Mn3O4 (I41/amd), -2.25% uniaxial strain along [001], other dimensions held by DFT-PBE (remark: not the ground state) -> largest on-site spin moment 4.321 Bohr magnetons, total energy per atom referenced to zero strain 2.933 meV per atom, uniaxial normal stress (compression negative) -3.102 GPa [observed: Mn3O4 (I41/amd): ordered moment = 4.65 μB (for Mn, the largest, on the Mn²⁺ site, at 4.2 K, by neutron diffraction)]
GdCa₂Ba₂Ge₉ (R3m) by PBE+U -> largest on-site spin moment 6.980 Bohr magnetons
CrAgSe₂ (R3m), spins alternating (10-11) planes by mBJ -> largest on-site spin moment 2.717 Bohr magnetons [observed: CrAgSe2 (R3m): ordered moment = 2.53 μB (for Cr, at 1.5 K, by neutron diffraction, on a powder)]
Al₇NiLa₂ (I4₁md) by DFT-PBE -> largest on-site spin moment 0.000 Bohr magnetons